compound & symmetry & system & functional & remark & computed smallest direct gap [eV] & lab value \\
\hline
ordered Ge$_{0.375}$Si$_{0.625}$ & P3m1 & biaxially strained by -2% in the (0001) plane & mBJ & - & 1.209 & - \\
orthorhombic perovskite BaTiO$_{3}$ & - & biaxially strained by +1.2% in the (100) plane & HSE06 & - & 4.618 & unstrained BaTiO3 (tetragonal, P4mm): smallest direct gap = 3.05 eV (single crystal, 298 K, from k^2 extrapolation, optical absorption edge) \\
BiSbS$_{3}$ & C2 & - & GGA-PBE & - & 1.595 & - \\
BaSrMoWO8 & I-4 & on the lattice of BaCaMoWO8 & GGA-PBEsol & - & 3.972 & - \\
ordered PbS$_{0.25}$Se$_{0.25}$Te$_{0.5}$ & Pmm2 & biaxially strained by +0.8% in the (010) plane & GGA-PBE & - & 0.484 & - \\
Sr2BN2Br & R-3m & -3% biaxial strain in the (0001) plane & GGA-PBEsol & - & 3.122 & - \\
CdSn$_{2}$GeO$_{4}$ & Cm & keeping the MgSn$_{2}$GeO$_{4}$ lattice & LDA & - & 1.330 & - \\
PtZrSSe$_{3}$ & - & 2D sheet, in-plane strain: -0.75%, biaxial & HSE06@PBE & - & 1.663 & - \\
ZrPtSe$_{2}$Te$_{2}$ & - & 2D sheet & HSE06 & - & 1.160 & - \\
In4Sb3P & P-43m & - & r²SCAN & doubtful: the gap is so narrow that the bands may be crossed or inverted & 0.049 & - \\
CdI$_{2}$ & - & 2D sheet & HSE06 & - & 3.740 & - \\
Ga$_{3}$PAs$_{2}$ & P3m1 & - & HSE06 & - & 1.427 & - \\
WS$_{2}$ & - & 2D sheet & HSE06 & - & 2.304 & - \\
Sr$_{2}$TiSnO$_{6}$ & I4/m & uniaxial strain ε = +3% along [001] & HSE06 & - & 4.294 & - \\
In$_{6}$Se$_{7}$ & P2$_{1}$/m & biaxially strained by +2.4% in the (001) plane & r²SCAN & - & 0.343 & unstrained In6Se7 (P21/m): smallest direct gap = 0.77 eV (300 K, microthermoreflectance) \\
ScAsSe2Te & - & sheet, on the lattice of ScSbSe2Te & AM05 & - & 0.337 & - \\